Relaxed structures from a DFT study of Ir on Ga's site in Ga2O3 (R-3c)

They can include metastable forms and reference structures, such as a clean host or a free molecule. Learned potentials proposed many of the starting structures, and made any amorphous part.

A periodic cell (Ga31IrO48), relaxed in r2SCAN with forces of up to 0.57 eV/Å left:
80
Lattice="-4.9855 -8.6352 0 -9.971 0 0 -4.9855 -2.8784 -8.9624" pbc="T T T"
Ga -14.954 -8.636 -8.679
Ga -9.974 -8.626 -8.674
Ga -12.452 -4.319 -8.674
Ga -7.481 -4.329 -8.673
O -8.942 -10.011 -7.87
O -16.68 -8.748 -7.851
O -14.191 -7.082 -7.851
O -14.167 -4.519 -7.868
O -6.797 -2.741 -7.869
O -13.99 -10.074 -7.85
O -11.708 -8.762 -7.848
O -9.212 -7.059 -7.847
O -11.475 -5.762 -7.849
O -6.494 -5.762 -7.848
O -9.218 -4.45 -7.847
O -11.703 -2.747 -7.848
Ga -12.455 -7.197 -7.021
Ga -7.479 -7.191 -7.02
Ga -9.97 -2.885 -7.021
Ir -4.98 -2.877 -6.881
Ga -17.419 -10.051 -6.448
Ga -12.495 -10.063 -6.447
Ga -14.945 -5.794 -6.445
Ga -9.968 -5.759 -6.435
O -15.699 -10.203 -5.605
O -10.777 -10.164 -5.558
O -13.227 -8.501 -5.603
O -8.231 -8.505 -5.603
O -15.936 -7.208 -5.603
O -10.95 -7.191 -5.602
O -13.214 -5.893 -5.603
O -8.236 -5.892 -5.603
O -5.749 -4.255 -5.559
O -10.721 -4.195 -5.604
O -13.381 -2.855 -5.558
O -8.459 -2.88 -5.602
Ga -14.954 -8.637 -4.769
Ga -9.958 -8.611 -4.768
Ga -12.445 -4.341 -4.769
Ga -7.502 -4.323 -4.768
Ga -12.463 -7.203 -4.188
Ga -7.47 -7.198 -4.188
Ga -9.972 -2.874 -4.188
Ga -4.984 -2.879 -4.135
O -11.481 -8.635 -3.361
O -6.495 -8.635 -3.361
O -14.196 -7.327 -3.36
O -9.209 -7.321 -3.365
O -11.704 -5.632 -3.364
O -6.721 -5.629 -3.361
O -8.994 -4.318 -3.365
O -4 -4.322 -3.361
O -11.703 -3.008 -3.361
O -6.725 -3.01 -3.36
O -9.215 -1.31 -3.36
O -4.226 -1.305 -3.36
Ga -9.969 -5.758 -2.54
Ga -4.982 -5.763 -2.535
Ga -7.481 -1.44 -2.535
Ga -2.487 -1.438 -2.536
Ga -14.955 -8.637 -1.935
Ga -9.973 -8.635 -1.946
Ga -12.458 -4.317 -1.946
Ga -7.477 -4.324 -1.946
O -13.215 -8.77 -1.123
O -8.241 -8.768 -1.136
O -10.728 -7.067 -1.13
O -5.739 -7.066 -1.124
O -13.438 -5.751 -1.134
O -8.458 -5.763 -1.129
O -10.721 -4.45 -1.131
O -5.739 -4.448 -1.128
O -8.228 -2.758 -1.135
O -3.25 -2.753 -1.128
O -10.955 -1.442 -1.124
O -5.962 -1.443 -1.127
Ga -12.463 -7.193 -0.311
Ga -7.479 -7.202 -0.311
Ga -9.966 -2.881 -0.311
Ga -4.984 -2.881 -0.3

A periodic cell (Ga31IrO48, charge +2, atomic moments summing to 1.9 μB), relaxed in r2SCAN with forces of up to 0.46 eV/Å left:
80
Lattice="-4.9855 -8.6352 0 -9.971 0 0 -4.9855 -2.8784 -8.9624" pbc="T T T"
Ga -14.949 -8.639 -8.676
Ga -10.003 -8.603 -8.698
Ga -7.491 -4.372 -8.705
Ga -12.423 -4.301 -8.71
O -13.955 -10.09 -7.855
O -16.699 -8.761 -7.857
O -14.194 -7.05 -7.857
O -9.225 -7.065 -7.851
O -11.485 -5.742 -7.854
O -9.204 -4.455 -7.852
O -6.673 -2.8 -7.85
O -9.035 -10.065 -7.836
O -11.718 -8.786 -7.834
O -6.47 -5.762 -7.844
O -14.19 -4.401 -7.838
O -11.713 -2.733 -7.838
Ga -12.448 -7.182 -7.025
Ga -7.496 -7.19 -7.025
Ga -9.96 -2.899 -7.024
Ir -4.982 -2.892 -6.888
Ga -17.352 -10.031 -6.434
Ga -12.534 -10.02 -6.422
Ga -14.959 -5.853 -6.423
Ga -9.971 -5.756 -6.431
O -15.667 -10.207 -5.601
O -10.751 -10.207 -5.591
O -13.236 -8.475 -5.599
O -8.242 -8.529 -5.625
O -15.955 -7.231 -5.6
O -10.954 -7.195 -5.608
O -13.223 -5.87 -5.62
O -8.231 -5.894 -5.608
O -10.728 -4.184 -5.608
O -5.728 -4.229 -5.591
O -8.431 -2.88 -5.624
O -13.432 -2.837 -5.605
Ga -9.952 -8.595 -4.761
Ga -12.443 -4.349 -4.757
Ga -7.517 -4.325 -4.757
Ga -14.953 -8.636 -4.743
Ga -12.462 -7.203 -4.182
Ga -7.469 -7.194 -4.181
Ga -9.974 -2.875 -4.182
Ga -4.991 -2.88 -4.012
O -11.468 -8.646 -3.38
O -6.496 -8.637 -3.356
O -14.195 -7.324 -3.354
O -9.199 -7.326 -3.362
O -11.711 -5.637 -3.361
O -6.719 -5.614 -3.377
O -8.997 -4.309 -3.362
O -4.003 -4.336 -3.365
O -11.72 -3.013 -3.38
O -6.743 -3.001 -3.361
O -9.216 -1.31 -3.354
O -4.211 -1.3 -3.367
Ga -9.968 -5.76 -2.549
Ga -4.995 -5.774 -2.536
Ga -7.487 -1.419 -2.536
Ga -2.471 -1.444 -2.539
Ga -14.955 -8.634 -1.938
Ga -9.952 -8.633 -1.943
Ga -12.467 -4.339 -1.944
Ga -7.49 -4.307 -1.943
O -8.213 -8.775 -1.106
O -13.215 -8.748 -1.113
O -10.702 -7.073 -1.128
O -5.752 -7.072 -1.112
O -13.455 -5.771 -1.105
O -8.466 -5.74 -1.129
O -10.737 -4.473 -1.131
O -5.749 -4.442 -1.138
O -3.253 -2.766 -1.142
O -8.24 -2.732 -1.109
O -10.94 -1.452 -1.111
O -5.953 -1.438 -1.14
Ga -12.425 -7.188 -0.332
Ga -7.497 -7.17 -0.339
Ga -9.982 -2.922 -0.344
Ga -4.986 -2.881 -0.302

A periodic cell (Ga31IrO48, charge +4, atomic moments summing to 1.9 μB), relaxed in r2SCAN with forces of up to 0.45 eV/Å left:
80
Lattice="-4.9855 -8.6352 0 -9.971 0 0 -4.9855 -2.8784 -8.9624" pbc="T T T"
Ga -14.954 -8.636 -8.674
Ga -10.026 -8.583 -8.72
Ga -7.496 -4.407 -8.723
Ga -12.388 -4.297 -8.723
O -13.939 -10.094 -7.859
O -16.72 -8.781 -7.864
O -9.232 -7.078 -7.855
O -14.197 -7.034 -7.864
O -11.477 -5.735 -7.857
O -9.193 -4.461 -7.855
O -9.112 -10.148 -7.846
O -11.725 -8.798 -7.83
O -6.455 -5.762 -7.832
O -14.179 -4.313 -7.816
O -6.594 -2.835 -7.821
O -11.724 -2.713 -7.833
Ga -12.446 -7.164 -7.028
Ga -7.51 -7.198 -7.028
Ga -9.948 -2.908 -7.037
Ir -4.987 -2.879 -6.861
Ga -17.298 -10.018 -6.41
Ga -12.571 -9.964 -6.399
Ga -14.977 -5.905 -6.41
Ga -9.968 -5.76 -6.426
O -8.391 -2.886 -5.658
O -15.628 -10.216 -5.597
O -10.764 -10.224 -5.601
O -8.261 -8.555 -5.65
O -13.253 -8.436 -5.591
O -15.976 -7.256 -5.594
O -10.963 -7.194 -5.61
O -8.224 -5.9 -5.611
O -13.238 -5.841 -5.646
O -10.716 -4.173 -5.613
O -5.702 -4.219 -5.616
O -13.433 -2.837 -5.637
Ga -9.953 -8.583 -4.757
Ga -12.427 -4.357 -4.753
Ga -14.956 -8.633 -4.723
Ga -7.523 -4.335 -4.745
Ga -12.461 -7.204 -4.173
Ga -7.47 -7.193 -4.175
Ga -9.98 -2.876 -4.172
Ga -5 -2.872 -3.921
O -11.466 -8.65 -3.383
O -9.196 -7.33 -3.363
O -11.72 -5.636 -3.361
O -6.718 -5.61 -3.379
O -8.996 -4.301 -3.365
O -4.003 -4.341 -3.382
O -11.727 -3.015 -3.384
O -6.755 -2.998 -3.367
O -9.213 -1.312 -3.353
O -4.203 -1.294 -3.374
O -6.497 -8.638 -3.346
O -14.198 -7.324 -3.344
Ga -9.969 -5.758 -2.563
Ga -5 -5.778 -2.544
Ga -7.489 -1.413 -2.538
Ga -2.464 -1.446 -2.544
Ga -14.955 -8.639 -1.936
Ga -9.942 -8.63 -1.944
Ga -12.47 -4.347 -1.941
Ga -7.498 -4.294 -1.942
O -3.254 -2.769 -1.154
O -8.198 -8.78 -1.089
O -13.22 -8.744 -1.093
O -10.68 -7.072 -1.132
O -5.764 -7.089 -1.084
O -13.471 -5.78 -1.097
O -8.479 -5.716 -1.134
O -10.75 -4.489 -1.134
O -5.752 -4.441 -1.15
O -8.242 -2.715 -1.094
O -10.926 -1.45 -1.085
O -5.945 -1.436 -1.147
Ga -12.395 -7.181 -0.376
Ga -7.529 -7.14 -0.37
Ga -9.99 -2.951 -0.37
Ga -4.984 -2.883 -0.3

A periodic cell (Ga31IrO48, charge +1, atomic moments summing to 1 μB), relaxed in r2SCAN with forces of up to 0.39 eV/Å left:
80
Lattice="-4.9855 -8.6352 0 -9.971 0 0 -4.9855 -2.8784 -8.9624" pbc="T T T"
Ga -14.954 -8.638 -8.677
Ga -9.985 -8.614 -8.683
Ga -7.486 -4.353 -8.689
Ga -12.432 -4.313 -8.688
O -13.971 -10.082 -7.851
O -8.985 -10.041 -7.862
O -16.692 -8.756 -7.853
O -14.192 -7.068 -7.854
O -11.476 -5.756 -7.851
O -14.164 -4.465 -7.855
O -6.736 -2.778 -7.855
O -11.711 -8.775 -7.84
O -9.216 -7.061 -7.848
O -6.482 -5.762 -7.844
O -9.212 -4.451 -7.848
O -11.708 -2.738 -7.842
Ga -12.451 -7.189 -7.023
Ga -7.485 -7.19 -7.021
Ga -9.967 -2.891 -7.022
Ir -4.986 -2.884 -6.898
Ga -17.393 -10.041 -6.44
Ga -12.513 -10.039 -6.432
Ga -14.95 -5.82 -6.439
Ga -9.969 -5.757 -6.432
O -15.689 -10.205 -5.603
O -10.759 -10.185 -5.578
O -13.231 -8.489 -5.6
O -8.234 -8.513 -5.611
O -15.943 -7.214 -5.6
O -10.951 -7.193 -5.605
O -13.219 -5.885 -5.611
O -8.232 -5.89 -5.605
O -10.725 -4.189 -5.606
O -5.734 -4.232 -5.58
O -13.416 -2.857 -5.589
O -8.446 -2.879 -5.614
Ga -14.956 -8.636 -4.758
Ga -9.953 -8.604 -4.767
Ga -12.446 -4.347 -4.767
Ga -7.508 -4.322 -4.764
Ga -12.462 -7.204 -4.184
Ga -7.47 -7.194 -4.185
Ga -9.976 -2.876 -4.186
Ga -4.989 -2.878 -4.059
O -11.473 -8.642 -3.372
O -6.496 -8.634 -3.358
O -14.196 -7.326 -3.357
O -9.204 -7.323 -3.361
O -11.709 -5.634 -3.362
O -6.719 -5.618 -3.371
O -8.996 -4.313 -3.364
O -4.002 -4.331 -3.364
O -11.716 -3.012 -3.375
O -6.736 -3.003 -3.36
O -9.217 -1.311 -3.36
O -4.216 -1.302 -3.362
Ga -9.97 -5.758 -2.544
Ga -4.989 -5.771 -2.533
Ga -7.486 -1.426 -2.534
Ga -2.476 -1.441 -2.535
Ga -14.956 -8.637 -1.94
Ga -9.962 -8.632 -1.944
Ga -12.461 -4.329 -1.945
Ga -7.485 -4.315 -1.944
O -13.215 -8.763 -1.122
O -8.225 -8.769 -1.118
O -10.718 -7.069 -1.128
O -5.747 -7.071 -1.117
O -13.448 -5.761 -1.121
O -8.463 -5.75 -1.128
O -10.728 -4.459 -1.13
O -5.744 -4.446 -1.132
O -3.252 -2.76 -1.134
O -8.233 -2.745 -1.12
O -10.946 -1.449 -1.121
O -5.956 -1.441 -1.134
Ga -12.449 -7.194 -0.321
Ga -7.489 -7.183 -0.322
Ga -9.972 -2.899 -0.322
Ga -4.985 -2.881 -0.3

A periodic cell (Ga31IrO48, charge +3, atomic moments summing to 2.8 μB), relaxed in r2SCAN with forces of up to 0.34 eV/Å left:
80
Lattice="-4.9855 -8.6352 0 -9.971 0 0 -4.9855 -2.8784 -8.9624" pbc="T T T"
Ga -14.954 -8.637 -8.675
Ga -10.018 -8.595 -8.718
Ga -7.489 -4.382 -8.719
Ga -12.397 -4.297 -8.717
O -13.949 -10.092 -7.86
O -16.714 -8.774 -7.86
O -9.231 -7.078 -7.854
O -14.197 -7.037 -7.863
O -11.48 -5.739 -7.856
O -9.194 -4.457 -7.854
O -9.08 -10.116 -7.823
O -11.722 -8.793 -7.835
O -6.461 -5.757 -7.835
O -14.184 -4.342 -7.821
O -6.631 -2.808 -7.823
O -11.721 -2.719 -7.835
Ga -12.447 -7.172 -7.028
Ga -7.505 -7.195 -7.027
Ga -9.954 -2.905 -7.027
Ir -4.978 -2.881 -6.877
Ga -17.326 -10.027 -6.413
Ga -12.563 -9.993 -6.411
Ga -14.972 -5.887 -6.411
Ga -9.969 -5.759 -6.427
O -15.649 -10.211 -5.599
O -10.765 -10.222 -5.606
O -13.247 -8.453 -5.598
O -8.255 -8.541 -5.636
O -15.969 -7.248 -5.597
O -10.959 -7.199 -5.611
O -13.234 -5.854 -5.635
O -8.226 -5.896 -5.611
O -10.721 -4.182 -5.611
O -5.705 -4.217 -5.608
O -8.414 -2.883 -5.637
O -13.434 -2.836 -5.609
Ga -9.953 -8.593 -4.754
Ga -12.432 -4.354 -4.754
Ga -7.52 -4.327 -4.753
Ga -14.955 -8.638 -4.731
Ga -12.462 -7.204 -4.178
Ga -7.471 -7.195 -4.178
Ga -9.974 -2.876 -4.18
Ga -4.984 -2.879 -3.967
O -11.467 -8.649 -3.384
O -6.497 -8.637 -3.351
O -14.197 -7.325 -3.35
O -9.199 -7.327 -3.362
O -11.715 -5.639 -3.361
O -6.718 -5.611 -3.383
O -8.994 -4.305 -3.362
O -4 -4.343 -3.369
O -11.721 -3.015 -3.384
O -6.743 -2.999 -3.368
O -9.214 -1.31 -3.352
O -4.207 -1.296 -3.368
Ga -9.969 -5.758 -2.557
Ga -5 -5.778 -2.541
Ga -7.487 -1.417 -2.54
Ga -2.467 -1.447 -2.542
Ga -14.956 -8.637 -1.937
Ga -9.944 -8.635 -1.944
Ga -12.471 -4.344 -1.944
Ga -7.493 -4.297 -1.944
O -8.203 -8.776 -1.097
O -13.218 -8.746 -1.099
O -10.687 -7.074 -1.131
O -5.76 -7.08 -1.101
O -13.463 -5.78 -1.098
O -8.473 -5.723 -1.132
O -10.746 -4.483 -1.133
O -5.75 -4.44 -1.147
O -3.251 -2.768 -1.144
O -8.242 -2.72 -1.097
O -10.933 -1.452 -1.101
O -5.95 -1.438 -1.144
Ga -12.403 -7.186 -0.359
Ga -7.516 -7.152 -0.361
Ga -9.991 -2.937 -0.363
Ga -4.983 -2.882 -0.303

A periodic cell (Ga75IrO114), relaxed in r2SCAN with forces of up to 0.19 eV/Å left:
190
Lattice="7.4783 10.0743 4.4812 12.4638 -1.4392 -4.4812 -4.9855 11.5135 -4.4812" pbc="T T T"
O 8.262 8.442 -7.862
O 5.672 10.211 -7.863
O 8.499 11.57 -7.863
Ir 7.48 10.076 -6.888
Ga 7.487 7.163 -6.447
Ga 4.952 11.523 -6.447
Ga 9.995 11.538 -6.447
O 9.215 4.445 -5.602
O 6.496 5.746 -5.603
O 11.485 5.758 -5.602
O 4.223 7.061 -5.599
O 9.218 7.063 -5.6
O 6.716 8.707 -5.56
O 1.736 8.762 -5.602
O 11.715 8.762 -5.599
O 4 10.073 -5.6
O 9.043 10.098 -5.558
O 1.734 11.384 -5.602
O 6.674 11.417 -5.559
O 11.717 11.388 -5.603
O 4.22 13.089 -5.603
O 9.216 13.086 -5.6
O 6.496 14.4 -5.599
O 11.484 14.393 -5.601
O 9.213 15.703 -5.602
Ga 7.479 4.312 -4.776
Ga 12.463 4.318 -4.778
Ga 0 8.635 -4.778
Ga 4.961 8.63 -4.766
Ga 9.988 8.616 -4.766
Ga 2.488 12.955 -4.776
Ga 7.486 12.977 -4.767
Ga 12.468 12.956 -4.776
Ga 9.97 17.27 -4.778
Ga 12.455 1.448 -4.19
Ga 4.986 5.755 -4.188
Ga 9.969 5.751 -4.188
Ga -2.482 10.077 -4.19
Ga 2.488 10.078 -4.188
Ga 12.465 10.076 -4.188
Ga 4.983 14.393 -4.188
Ga 9.976 14.394 -4.188
Ga 12.46 18.698 -4.19
Ga 7.478 10.075 -4.123
O 8.437 0.003 -3.362
O 10.722 1.314 -3.358
O 8.232 3.008 -3.362
O 13.218 3.019 -3.362
O 5.965 4.317 -3.362
O 10.949 4.319 -3.362
O 3.25 5.63 -3.361
O 8.233 5.627 -3.361
O 13.218 5.632 -3.362
O 0.76 7.325 -3.362
O 5.739 7.325 -3.357
O 10.726 7.322 -3.358
O -1.502 8.631 -3.362
O 3.47 8.638 -3.358
O 8.463 8.63 -3.353
O 13.442 8.635 -3.361
O 0.758 9.947 -3.362
O 5.736 9.944 -3.353
O 10.729 9.944 -3.356
O -1.731 11.646 -3.359
O 3.248 11.644 -3.361
O 8.236 11.649 -3.353
O 13.22 11.643 -3.362
O 0.981 12.955 -3.362
O 5.966 12.956 -3.357
O 10.952 12.952 -3.362
O -1.724 14.28 -3.362
O 3.249 14.264 -3.362
O 8.238 14.263 -3.358
O 13.221 14.261 -3.362
O 15.72 15.94 -3.362
O 5.742 15.959 -3.361
O 10.727 15.959 -3.362
O 8.456 17.267 -3.362
O 13.443 17.264 -3.359
O 10.718 18.573 -3.362
Ga 4.983 2.881 -2.535
Ga 9.969 2.883 -2.535
Ga 14.955 2.888 -2.539
Ga -2.484 7.193 -2.54
Ga 2.493 7.195 -2.532
Ga 7.477 7.19 -2.53
Ga 12.464 7.197 -2.532
Ga 0.004 11.513 -2.535
Ga 4.981 11.518 -2.531
Ga 9.977 11.516 -2.531
Ga 14.955 11.511 -2.535
Ga 2.495 15.832 -2.535
Ga 7.477 15.831 -2.533
Ga 12.461 15.828 -2.535
Ga 9.963 20.143 -2.539
Ga 4.984 0.002 -1.946
Ga 2.495 4.322 -1.949
Ga 7.477 4.317 -1.948
Ga 12.462 4.322 -1.949
Ga 0.004 8.634 -1.949
Ga 4.985 8.633 -1.937
Ga 9.973 8.636 -1.937
Ga 14.951 8.635 -1.949
Ga 2.493 12.954 -1.948
Ga 7.476 12.954 -1.937
Ga 12.464 12.952 -1.948
Ga 17.448 12.95 -1.945
Ga 0.002 17.27 -1.945
Ga 4.988 17.266 -1.949
Ga 9.968 17.267 -1.949
O 4.228 1.571 -1.121
O 1.514 2.889 -1.133
O 6.496 2.88 -1.12
O -0.758 4.191 -1.122
O 4.231 4.193 -1.123
O 9.213 4.191 -1.122
O 1.736 5.889 -1.121
O 6.721 5.886 -1.12
O 11.706 5.887 -1.121
O 16.691 5.883 -1.122
O 4.004 7.196 -1.119
O 8.99 7.196 -1.119
O 13.973 7.195 -1.12
O 1.738 8.507 -1.122
O 6.723 8.507 -1.12
O 11.708 8.505 -1.119
O 16.682 8.502 -1.133
O 4.229 10.203 -1.119
O 9.212 10.204 -1.12
O 14.195 10.203 -1.124
O 1.515 11.514 -1.121
O 6.498 11.511 -1.12
O 11.483 11.514 -1.12
O 16.466 11.511 -1.12
O 4.229 12.823 -1.12
O 9.214 12.823 -1.119
O 14.199 12.821 -1.121
O 1.739 14.522 -1.121
O 6.722 14.522 -1.119
O 11.706 14.518 -1.121
O 4.008 15.827 -1.123
O 8.99 15.829 -1.121
O 1.739 17.14 -1.121
O 6.724 17.139 -1.121
O 4.237 18.831 -1.133
O 6.5 20.149 -1.122
Ga 2.486 1.445 -0.304
Ga 4.985 5.758 -0.294
Ga 9.971 5.757 -0.294
Ga 2.493 10.074 -0.294
Ga 7.478 10.074 -0.285
Ga 12.463 10.073 -0.294
Ga 17.446 10.066 -0.304
Ga 4.986 14.392 -0.294
Ga 9.97 14.392 -0.294
Ga 2.501 18.711 -0.303
Ga 4.988 2.884 0.293
Ga 2.49 7.197 0.296
Ga 7.478 7.195 0.297
Ga 12.464 7.194 0.296
Ga 4.984 11.514 0.297
Ga 9.972 11.515 0.297
Ga 14.95 11.514 0.293
Ga 2.495 15.826 0.293
Ga 7.48 15.833 0.296
O 5.745 4.451 1.12
O 3.474 5.761 1.12
O 8.459 5.755 1.117
O 5.741 7.069 1.12
O 10.729 7.066 1.117
O 3.247 8.764 1.117
O 8.232 8.764 1.122
O 13.215 8.764 1.121
O 5.966 10.077 1.122
O 10.949 10.073 1.12
O 3.246 11.385 1.118
O 8.236 11.383 1.122
O 13.215 11.386 1.12
O 5.743 13.082 1.12
O 10.728 13.084 1.118
O 3.474 14.387 1.12
O 8.459 14.394 1.117
O 5.745 15.699 1.12
Ga 4.985 8.638 1.946
Ga 9.968 8.633 1.945
Ga 7.481 12.952 1.945
Ga 7.478 10.074 2.549
O 6.494 8.634 3.361
O 9.217 9.942 3.361
O 6.722 11.646 3.361

A periodic cell (Ga75IrO114, charge +2, atomic moments summing to 1.9 μB), relaxed in r2SCAN:
190
Lattice="7.4783 10.0743 4.4812 12.4638 -1.4392 -4.4812 -4.9855 11.5135 -4.4812" pbc="T T T"
O 5.81 10.15 -7.859
O 8.252 8.559 -7.83
O 8.408 11.518 -7.842
Ir 7.476 10.07 -6.89
Ga 7.477 7.103 -6.433
Ga 4.914 11.569 -6.425
Ga 10.057 11.558 -6.44
O 9.209 4.463 -5.614
O 6.489 5.73 -5.6
O 11.477 5.769 -5.609
O 4.239 7.066 -5.612
O 9.208 7.088 -5.622
O 6.741 8.725 -5.602
O 1.755 8.766 -5.609
O 11.701 8.771 -5.61
O 4.036 10.076 -5.626
O 8.996 10.115 -5.607
O 1.757 11.382 -5.613
O 6.692 11.386 -5.587
O 11.736 11.388 -5.599
O 4.213 13.108 -5.595
O 9.207 13.063 -5.624
O 6.495 14.389 -5.611
O 11.476 14.379 -5.613
O 9.21 15.688 -5.609
Ga 7.479 4.3 -4.769
Ga 12.462 4.33 -4.787
Ga 0.016 8.633 -4.787
Ga 4.95 8.629 -4.757
Ga 9.994 8.603 -4.751
Ga 2.479 12.962 -4.767
Ga 7.497 12.994 -4.757
Ga 12.479 12.96 -4.769
Ga 9.962 17.259 -4.788
Ga 12.434 1.472 -4.216
Ga 9.97 5.745 -4.192
Ga 4.983 5.751 -4.184
Ga -2.448 10.089 -4.232
Ga 2.486 10.084 -4.19
Ga 12.471 10.073 -4.185
Ga 4.985 14.4 -4.182
Ga 9.987 14.396 -4.191
Ga 12.452 18.653 -4.231
Ga 7.47 10.081 -3.996
O 8.484 -0.023 -3.377
O 10.713 1.283 -3.352
O 8.236 3 -3.365
O 13.211 3.009 -3.369
O 5.969 4.318 -3.36
O 10.951 4.312 -3.371
O 3.249 5.632 -3.364
O 8.236 5.625 -3.37
O 13.215 5.626 -3.367
O 0.756 7.334 -3.367
O 5.749 7.337 -3.38
O 10.72 7.321 -3.363
O -1.514 8.65 -3.371
O 3.473 8.644 -3.367
O 8.46 8.622 -3.369
O 13.443 8.633 -3.363
O 0.753 9.948 -3.371
O 10.713 9.944 -3.382
O 5.721 9.951 -3.361
O 3.248 11.645 -3.368
O 13.22 11.642 -3.36
O -1.747 11.662 -3.355
O 8.252 11.656 -3.366
O 5.976 12.944 -3.378
O 0.976 12.957 -3.365
O 10.957 12.954 -3.369
O -1.753 14.262 -3.378
O 3.251 14.262 -3.359
O 8.246 14.26 -3.365
O 13.229 14.264 -3.365
O 5.748 15.961 -3.363
O 10.735 15.963 -3.371
O 15.722 15.982 -3.38
O 8.468 17.269 -3.367
O 13.47 17.262 -3.364
O 10.742 18.573 -3.37
Ga 14.945 2.893 -2.55
Ga 4.989 2.88 -2.543
Ga 9.968 2.892 -2.536
Ga -2.472 7.201 -2.549
Ga 2.49 7.199 -2.538
Ga 7.475 7.174 -2.525
Ga 12.466 7.194 -2.537
Ga 0.014 11.511 -2.538
Ga 4.969 11.532 -2.521
Ga 9.995 11.522 -2.523
Ga 14.955 11.513 -2.542
Ga 2.496 15.828 -2.544
Ga 7.485 15.835 -2.537
Ga 12.457 15.819 -2.537
Ga 9.97 20.13 -2.548
Ga 5.004 -0.002 -1.964
Ga 12.457 4.322 -1.955
Ga 0.006 8.642 -1.954
Ga 17.446 12.969 -1.964
Ga -0.011 17.256 -1.968
Ga 9.976 17.261 -1.954
Ga 2.492 4.321 -1.949
Ga 7.479 4.314 -1.945
Ga 4.98 8.631 -1.929
Ga 9.981 8.633 -1.928
Ga 14.958 8.63 -1.949
Ga 2.49 12.955 -1.944
Ga 7.478 12.963 -1.929
Ga 12.47 12.953 -1.944
Ga 4.992 17.271 -1.95
O 4.249 1.564 -1.13
O 1.504 2.872 -1.113
O 6.496 2.882 -1.123
O -0.763 4.191 -1.126
O 4.224 4.183 -1.122
O 9.217 4.193 -1.123
O 1.733 5.888 -1.127
O 6.721 5.887 -1.126
O 11.708 5.888 -1.124
O 16.693 5.876 -1.134
O 4.003 7.194 -1.125
O 8.989 7.198 -1.123
O 13.98 7.192 -1.125
O 1.738 8.509 -1.126
O 6.726 8.511 -1.132
O 11.714 8.506 -1.125
O 16.711 8.498 -1.113
O 4.233 10.206 -1.12
O 9.211 10.203 -1.132
O 14.213 10.199 -1.118
O 1.515 11.51 -1.124
O 6.503 11.51 -1.131
O 11.487 11.51 -1.126
O 16.465 11.532 -1.13
O 4.231 12.826 -1.124
O 9.217 12.821 -1.122
O 14.202 12.817 -1.122
O 1.743 14.521 -1.122
O 6.723 14.527 -1.125
O 11.707 14.52 -1.124
O 4.006 15.84 -1.12
O 8.994 15.83 -1.125
O 1.723 17.12 -1.134
O 6.727 17.146 -1.126
O 4.227 18.852 -1.113
O 6.508 20.152 -1.131
Ga 2.524 1.448 -0.338
Ga 4.982 5.754 -0.306
Ga 9.973 5.758 -0.296
Ga 2.494 10.075 -0.295
Ga 7.48 10.075 -0.289
Ga 12.473 10.072 -0.303
Ga 17.432 10.1 -0.348
Ga 4.988 14.398 -0.303
Ga 9.973 14.392 -0.295
Ga 2.483 18.666 -0.349
Ga 4.99 2.887 0.285
Ga 2.486 7.198 0.289
Ga 7.48 7.193 0.292
Ga 12.468 7.191 0.291
Ga 4.985 11.515 0.295
Ga 9.976 11.516 0.294
Ga 14.955 11.509 0.288
Ga 2.5 15.821 0.287
Ga 7.485 15.836 0.29
O 5.741 4.448 1.113
O 3.47 5.758 1.11
O 8.462 5.76 1.123
O 5.744 7.065 1.113
O 10.729 7.066 1.118
O 3.248 8.765 1.118
O 8.236 8.765 1.12
O 13.225 8.76 1.113
O 5.969 10.075 1.122
O 10.956 10.076 1.113
O 3.253 11.381 1.125
O 8.237 11.383 1.121
O 13.226 11.38 1.116
O 5.743 13.083 1.114
O 10.727 13.082 1.122
O 3.478 14.393 1.116
O 8.461 14.393 1.119
O 5.747 15.705 1.112
Ga 4.986 8.63 1.921
Ga 9.978 8.638 1.921
Ga 7.478 12.955 1.928
Ga 7.482 10.074 2.529
O 6.514 8.624 3.368
O 9.218 9.956 3.366
O 6.716 11.638 3.365
